Task: estimate the DFT (r2SCAN) result for ZnMoO4 (P2/c).
Answer: net magnetic moment 0.00 μB/atom

Task: estimate the r²SCAN+rVV10 result for RbSr2As5 (Cmc21).
Answer: net magnetic moment 0.00 μB/atom

Q: What does the study of a defect (r²SCAN, along one configuration coordinate) give for Bi on Ti's site in Hf3TiO8 (I-42m)?
A: The width of the defect's emission band at half its height, at 300 K is 0.72 eV and the defect's Huang-Rhys factor is 13.3.

Task: estimate the DFT (r2SCAN) result for Ba₂Zr₂O₅ (P4/mmm).
Answer: shear modulus 79 GPa and Young's modulus 194 GPa

Q: What does r²SCAN+rVV10 give for LiYCu₂Sb₂ (P3̄m1)?
A: The bulk modulus is 77 GPa.

Q: What does DFT (r2SCAN) give for Mn₂Co₃Si (P3̄m1)?
A: The spin polarisation of the current, negative for the minority spin is 100 %, the lowest plasma frequency of any direction is 2.91 eV, the highest plasma frequency of any direction is 3.07 eV, the resistivity times mean free path is 19.0 10⁻¹⁶ Ω m², the resistivity times mean free path, along the best axis is 17.9 10⁻¹⁶ Ω m² and the resistivity times mean free path, along the worst axis is 19.6 10⁻¹⁶ Ω m².

Q: What does DFT (r2SCAN) give for Ta₄BTe₈ (Pbam)?
A: The shear modulus is 25 GPa and the Young's modulus is 55 GPa.

Task: estimate the DFT (r2SCAN) result for scandium orthovanadate (P2) (no spin).
Answer: volume 10.7 Å³/atom
As measured, ScVO4 (I41/amd) has a volume of 11.79 Å³/atom (296 K, diffraction).

Task: estimate the r²SCAN+rVV10 result for Pt3Rh2Se10 (P-3m1).
Answer: net magnetic moment 0.00 μB/atom

Task: estimate the DFT (r2SCAN) result for RuCu₄₈Sn₁₅ (Fmm2) (remark: the magnetic order is undecided).
Answer: largest atomic moment 1.03 μB, magnetisation 0.02 T, size of the spin polarisation at Fermi level 8 % and lead of parallel spins over the best other order 1 meV per magnetic atom

Task: estimate the DFT (r2SCAN) result for V₂CrRe(311) (Fm3̄m).
Answer: work function 3.90 eV

Task: estimate the DFT (r2SCAN) result for NdRh2P2 (P4/nmm) (remark: 4f moments left out).
Answer: net magnetic moment 0.00 μB/atom

Q: What does G0W0 with spin-orbit coupling give for Zn₄V₂O₉ (P2₁)?
A: The calculated band gap is 4.59 eV.

Task: estimate the DFT (r2SCAN) result for NbZn₅ (P4/mmm).
Answer: formation energy -0.09 eV/atom

Q: What does DFT (r2SCAN) give for Mg₃Cu₂Si₂ (Pbcm)?
A: The net magnetic moment is 0.00 μB/atom.

Q: What does r²SCAN+rVV10 give for Tb₃Se₂(011̄2) (R3̄m)?
A: The surface energy is 1.10 J/m2.

Task: estimate the DFT (r2SCAN) result for Sc3AlO6 (R3).
Answer: net magnetic moment 0.00 μB/atom

Task: estimate the G0W0 from HSE06 result for ZrSe2 (P-3m1) (start: HSE06).
Answer: least direct gap by G0W0 from HSE06 1.95 eV and excess of the least direct gap over the band gap by G0W0 from HSE06 1.01 eV
In the lab, it shows a smallest direct gap of 1.61 eV.

Task: estimate the DFT-PBEsol result for CoGe2 (Cmce).
Answer: bulk modulus 147 GPa

Q: What does DFT (r2SCAN) give for BiAl₅₃N₅₄ (R3) (no spin)?
A: The density is 3.49 g/cm³ and the cohesive energy is 5.74 eV/atom.

Task: estimate the DFT (r2SCAN) result for CeNiZn (P6̄2m).
Answer: formation energy -0.37 eV/atom

Task: estimate the r²SCAN+rVV10 result for Sr₃Ag₂Sn₃ (Cmcm).
Answer: volume 28.7 Å³/atom

Task: estimate the DFT (r2SCAN) result for Fe₃GaAl₂(101̄2) (P6₃/mmc).
Answer: surface energy 1.61 J/m2

Task: estimate the hybrid DFT (HSE06) result for PdPt₃₁S₃₂ (Immm).
Answer: calculated band gap 1.53 eV

Task: estimate the DFT (r2SCAN) result for the neutral point defect v(O) in TmSc(BO₃)₂ (R3̄) (remark: 4f moments left out).
Answer: change of the net moment by a vacancy 0.00 μB

Task: estimate the r²SCAN+rVV10 result for Ag₃Cd₂In₃Se₈ (P4̄).
Answer: volume 27.8 Å³/atom

Q: What does DFT (r2SCAN) give for the (110) surface of Sm2Sn2O7 (Fd-3m) (on: anion)?
A: The adsorption energy of H on an anion is -1.39 eV.

Task: estimate the DFT (r2SCAN) result for Ni₅B₃ (Cmcm).
Answer: shear modulus 70 GPa and Young's modulus 190 GPa

Q: What does r²SCANh give for Mg₂₈Cd₂ZnGeO₃₂ (I4/mmm)?
A: The calculated band gap is 3.16 eV.

Q: What does RPBE give for TiAl₂Si(112) (I4/mmm) (remark: on (112), next to Al and Ti)?
A: The energy of H2's fragments side by side in RPBE is 0.11 eV.

Q: What does r²SCAN+rVV10 give for AgZnInTe₃(110) (I4̄2d)?
A: The surface energy is 0.39 J/m2.

Q: What does DFT (r2SCAN) give for Ta₃C₂(0001) (P3̄m1) (slab: large)?
A: The adsorption energy of F by r2SCAN is -2.021 eV.